columbite-type nickel(II) niobate; DFT-HSE06; volume: 11.2 Å³ per atom; vs experiment: volume 11.09 Å³/atom (diffraction)
SrMg₃SiN₄ [I4₁/a, No. 88]; DFT-PBE; lattice constant a: 11.617 Å; lattice constant c: 13.635 Å; vs experiment: a = 11.495, c = 13.512 Å (293 K, diffraction)
zabuyelite (Li2CO3) [C2/c], on the r2SCAN+D4 structure; DFT-r2SCAN (remark: of the electrons alone, at long wavelengths); refractive index: 1.53; birefringence: 0.141; vs experiment: refractive index 1.43 (monoclinic, at 589 nm, lower of two listed values)
ErBiW₂O₉ [Pnma, No. 62]; vdW-DF2 (remark: 4f levels left out); calculated least direct gap: 2.97 eV
monoclinic copper germanium sulphide; LAK; lattice constant a: 6.538 Å; lattice constant b: 11.434 Å; lattice constant c: 6.554 Å; cell angle β: 108.89 degrees; vs experiment: a = 6.44, b = 11.32, c = 6.43 Å (on the paper's own axes)
rock-salt calcium monoselenide [Fm3̄m, No. 225]; DFT-r2SCAN; static dielectric constant: 11.1; vs experiment: static permittivity 7.8
defect stannite HgIn₂Te₄, cell and ions relaxed in r2SCAN+rVV10; LC-ωPBE; calculated least direct gap: 5.37 eV; vs experiment: band gap 0.9 eV (defect stannite, single crystal, 300 K, direct, E perpendicular to c, electroreflectance)
half-Heusler HfCoSb [F-43m]; rev-vdW-DF2; volume: 18.3 Å³ per atom
cupric sulfate [Pnma, No. 62]; B3LYP (remark: in its own antiferromagnetic order); magnetic moment: 0.00 μB per atom
schafarzikite (FeSb₂O₄); vdW-DF-cx; formation energy: -1.23 eV per atom
delafossite copper aluminum dioxide [R3̄m, No. 166]; r2SCAN+rVV10; volume: 9.8 Å³ per atom; vs experiment: volume 10.04 Å³/atom (diffraction)
Heusler-type trimanganese silicide; r2SCAN0; volume: 15.2 Å³ per atom; vs experiment: volume 11.67 Å³/atom (diffraction)